DFT results

| Formula | Symmetry | Case | Functional | Remark | Result | measured |
|---|---|---|---|---|---|---|
| L10 PtCo | - | - | AM05 | - | average volume per atom 12.8 A^3/atom | volume = 13.34 Å³/atom (diffraction) |
| rock salt sodium bromide | Fm-3m, no. 225 | (001) biaxial strain, ε = +4.5% | GGA-PBEsol | without LO-TO splitting | ω_max(Γ) 161 cm^-1 | NaBr (Fm-3m): highest zone-centre phonon = 135 cm⁻¹ (film, far-infrared transmission) |